Computed values

With r2SCAN meta-GGA, we obtain for MgHf2Nb3N6 (space group C2/m) an unsigned quadrupole coupling constant (QCC) of Hf of 231 MHz and a maximum hafnium nuclear quadrupole resonance (NQR) frequency of 45.4 MHz. Calculations on cubic Mg6SiO8 (space group Fm-3m) with r2SCAN meta-GGA yield a K/G of 1.31, a longitudinal sound velocity of 9.56 km/s, a transverse wave speed cT of 5.87 km/s, an average acoustic velocity of 6.48 km/s, a Debye temperature of 910 K and a minimum lattice thermal conductivity κ_min of 2.6 W/mK. With r2SCAN meta-GGA, we obtain for hexagonal ScPt3Al2 (space group P63/mmc) a density of electronic states at εF of 0.24 per eV per atom. With r2SCAN meta-GGA, we obtain for trigonal CaCeCu2Si2 (space group P-3m1) an average volume per atom of 20 Å3/atom. With r²SCAN+U, we obtain for trigonal LiSrCrF6 (space group P312) an in-plane (ab) hole effective mass of 45 mₑ and a hole effective mass along c of 22 mₑ. Calculations on hexagonal Ti3Rh2In3 (space group P-62m) with r2SCAN meta-GGA yield a number of electrons in occupied 3d states per Ti atom of 2.8, a mean energy of the filled titanium 3d states measured from the Fermi level of -2.09 eV, a number of electrons in occupied 4d states per Rh atom of 8.3, a mean energy of the filled rhodium 4d states measured from the Fermi level of -3.25 eV, a number of electrons in occupied 5s states per In atom of 1.1 and a mean energy of the filled indium 5s states measured from the Fermi level of -6.33 eV. With r²SCAN+rVV10, we obtain for trigonal RbHgRhCl6 (space group P312) an average volume per atom of 29 Å3/atom. Calculations on monoclinic CdSn2O2BrCl (space group Cm) with r²SCAN+rVV10 yield an average partial charge on cadmium by Bader partitioning of 1.20 e, an average partial charge on tin by Bader partitioning of 1.37 e, an average partial charge on oxygen by Bader partitioning of -1.31 e, an average partial charge on bromine by Bader partitioning of -0.62 e and an average partial charge on chlorine by Bader partitioning of -0.69 e. Calculations on Au2GaBi (space group C2/m) with r2SCAN meta-GGA yield a nearest-neighbour Au–Ga distance of 2.64 Å and a nearest-neighbour Au–Bi distance of 3.00 Å. Calculations on hexagonal Sc3CoGa3Si2 (space group P-62m) with r2SCAN meta-GGA yield a number of electrons in occupied 3d states per Sc atom of 1.9, a mean energy of the filled scandium 3d states measured from the Fermi level of -2.40 eV, a number of electrons in occupied 3d states per Co atom of 8.0, a mean energy of the filled cobalt 3d states measured from the Fermi level of -1.78 eV, a number of electrons in occupied 4s states per Ga atom of 1.1 and a mean energy of the filled gallium 4s states measured from the Fermi level of -7.44 eV. With r2SCAN meta-GGA, we obtain for CsNaAgF6 (space group C2) a spontaneous magnetization of 0.064 T. With r2SCAN meta-GGA, we obtain for tetragonal Ta3MoFe2 (space group P4/mmm) a nearest-neighbour Ta–Fe distance of 2.66 Å and a nearest-neighbour Ta–Mo distance of 2.73 Å. With r²SCAN+U, we obtain for Co2TeO3 (space group C2/c) an electron effective mass me* along the b direction of 0.64 mₑ, an electron effective mass along c of 0.66 mₑ and an effective mass of electrons normal to the (100) plane of 1.4 mₑ. With r²SCAN+rVV10, we obtain for triclinic C10H10BrO5P (space group P-1) an energy above hull (E_hull) of 172 meV/atom, an atomization energy per atom of 4.95 eV per atom and a crystallographic density Dx of 1.99 g/cc. With r²SCAN+rVV10, we obtain for monoclinic CsAgTeS3 (space group P21/c) an n-type DOS effective mass of 3.1 mₑ, an effective conduction band density of states (300 K) of 1.4e+20 per cm³, an energy separation between the two lowest conduction bands of 0.02 eV, a hole effective mass mh* of 1.6 mₑ, a hole DOS mass mdh of 2.5 mₑ and an effective valence band density of states (300 K) of 1e+20 per cm³. With r²SCAN + spin-orbit coupling, we obtain for rutile-type zinc fluoride a SOC-corrected r2SCAN band gap of 4.27 eV. In the lab, it shows a band gap of 7.0 eV. With r²SCAN shifted to the HSE06 gap, we obtain for monoclinic SrGaPaO5 (space group C2/c) a refractive index extrapolated to infinite wavelength of 1.84, a high-frequency dielectric constant of 3.37, a real refractive index (589 nm) of 1.86, a Δn(λ → ∞) of 0.027, an optical anisotropy Δn (589 nm) of 0.029 and an Abbe's number of 44. With r²SCAN+U, we obtain for trigonal Ba3Ti2VO8 (space group P-3m1) a magnetic moment per atom of 0.0 μ_B/atom. Calculations on monoclinic RbPa(BO3)2 (space group C2/c) with r2SCAN meta-GGA yield a hole band mass in a direction inclined at 6° to [100] of 2.4 mₑ, a hole mass along the b-axis of 3.8 mₑ and an effective mass of holes at 6° to the ab-plane normal of 20 mₑ. With r²SCAN+U, we obtain for orthorhombic Ba4FeIr2O10 (space group Cmc21) a density of electronic states at εF of 0.23 per eV per atom. With r²SCAN+rVV10, we obtain for orthorhombic Sr3NiAs2 (space group Pnma) an average volume per atom of 26 Å3/atom. With r2SCAN meta-GGA, we obtain for hexagonal LuFe2 (space group P63/mmc) a ΔEf of 0.0 eV per atom. Calculations on C20H12CuN2O4 (space group P21/c) with r²SCAN+rVV10 yield an energy above hull (E_hull) of 228 meV/atom, an atomization energy per atom of 5.48 eV per atom and a crystallographic density Dx of 1.58 g/cc. With r²SCAN shifted to the HSE06 gap, we obtain for trigonal Yb3P6O6N8 (space group P-3) a RI at 589 nm (polarization ⊥ c) of 1.93 and a nc(589 nm) of 1.96. With r2SCAN meta-GGA, we obtain for hexagonal Ba2Pt3Zn6 (space group P-62m) a ΔEf of -0.5 eV per atom. With r2SCAN meta-GGA, we obtain for tetragonal UPd5Al2 (space group I4/mmm) a ΔEf of -0.8 eV per atom. Calculations on BaThTe4 (space group C2/m) with r²SCAN+rVV10 yield an elastic constant C44 of 22.9 GPa, an elastic constant C55 of 26.8 GPa, an elastic constant C66 of 12.2 GPa, an elastic constant C15 of 1.4 GPa, an elastic constant C25 of -5.5 GPa and an elastic constant C35 of 4.8 GPa. Calculations on hexagonal diiron phosphide with r²SCAN + spin-orbit coupling yield a magnetic anisotropy constant K of 1.45 MJ/m³, an E_MAE of 0.15 meV per magnetic atom, an anisotropy field of 3.3 T, a dimensionless magnetic hardness (κ) of 1.21, a theoretical (BH)_max of 247 kJ/m³ and a spin magnetization of 1.12 T. In experiments on Fe2P (P-62m), the magnetic anisotropy constant is 2.32 MJ/m³ (at 4.2 K, by magnetisation measurements, on a single crystal) and the saturation moment per atom is 0.9567 μB (hexagonal Fe2P type, magnetisation). Calculations on monoclinic Ca2PtAlO6 (space group P21/c) with r2SCAN meta-GGA yield a density of electronic states at εF of 0.43 per eV per atom. With r2SCAN meta-GGA, we obtain for rhombohedral CaSc2Zn9 (space group R-3m) an elastic constant C11 of 147 GPa, an elastic constant C12 of 47.5 GPa, an elastic constant C13 of 46.1 GPa, an elastic constant C33 of 171 GPa, an elastic constant C44 of 50.8 GPa and an elastic constant C14 of -0.9 GPa. Calculations on trigonal HgNpSnCl6 (space group P312) with r²SCAN+rVV10 yield a Np magnetic moment of 2.90 μB. With r2SCAN meta-GGA, we obtain for orthorhombic ordered W0.5Mo0.5 (space group Imma) a Fermi-level density of states g(EF) in the presence of SOC of 0.44 per eV per atom.